PrCuSe2 (P21/c): calculated and measured properties

Volume. Calculations give 22.89 Å³/atom with r2SCANh and 22.88 Å³/atom with r2SCAN. Measurements give 22.32 Å³/atom (diffraction).